Computed values

MoSiC2 (P63mc), N substituting for C (next to 1 Mo and 3 Si), 6.25% N; DFT-r2SCAN; lattice parameter a: 3.081 Å; cell parameter along the c axis: 11.22 Å; average bond length at the dopant site (4 nearest neighbors): 1.939 Å; relative change in volume per atom: -0.886 %
intermetallic Ag2InSn (P4/mmm, #123); DFT-PBEsol; lattice parameter a: 4.383 Å; cell parameter along the c axis: 4.238 Å
PbSiC2 (R3m, #160), Bi replacing Pb (Bi_Pb), ε_biaxial = -1%, strain plane (0001) in the ordered-cell basis, doping level 1/7; DFT-PBE; lattice parameter a: 3.384 Å; cell parameter along the c axis: 17.26 Å; average bond length at the dopant site (4 nearest neighbors): 2.258 Å; relative change in volume per atom: 1.103 %
MoSeTe (R3m, #160); PBE+D3(BJ); lattice parameter a: 3.390 Å; cell parameter along the c axis: 19.68 Å; volumetric mass density: 7.697 g cm⁻³; mean nearest-neighbour distance: 2.594 Å; mean layer spacing: 6.559 Å
Bi3SbTe6 (R3m); r2SCAN+rVV10; lattice parameter a: 4.363 Å; cell parameter along the c axis: 62.62 Å
Ge3Si3N8 (R-3m, #166); DFT-PBE; lattice parameter a: 5.695 Å; cell parameter along the c axis: 13.94 Å
intermetallic Cu7Zn (P2/m, #10), Cd replacing Cu (Cd_Cu) (site 1 of 5), 1 out of 28; DFT-PBEsol; lattice parameter a: 4.409 Å; cell length b: 2.579 Å; cell parameter along the c axis: 8.467 Å; average bond length at the dopant site (12 nearest neighbors): 2.633 Å; relative change in volume per atom: 2.337 %
SnSi3O8 (C2/m, #12), N replacing O (N_O) (next to 3 Si), doped with 4.17% nitrogen; DFT-PBE; lattice parameter a: 8.690 Å; cell length b: 5.721 Å; cell parameter along the c axis: 4.403 Å; average bond length at the dopant site (3 nearest neighbors): 1.914 Å; relative change in volume per atom: 0.540 %
tungsten molybdenum selenide W3MoSe8 (P-6m2, #187); rev-vdW-DF2; lattice parameter a: 3.303 Å; cell parameter along the c axis: 26.16 Å
antiperovskite Ca3NSb; DFT-PBE; lattice parameter a: 4.874 Å; volumetric mass density: 3.672 g cm⁻³; mean nearest-neighbour distance: 2.639 Å; average distance from Ca to its 2 nearest neighbors: 2.437 Å; vs measured: a = 4.854 Å (diffraction)
MoPI (P63mc); PBE+D3(BJ); lattice parameter a: 3.335 Å; cell parameter along the c axis: 12.39 Å; volumetric mass density: 7.067 g cm⁻³; mean nearest-neighbour distance: 2.548 Å; mean layer spacing: 6.193 Å
SnGe3Si2N8 (Pm); DFT-PBE; lattice parameter a: 8.060 Å; cell length b: 3.108 Å; cell parameter along the c axis: 8.149 Å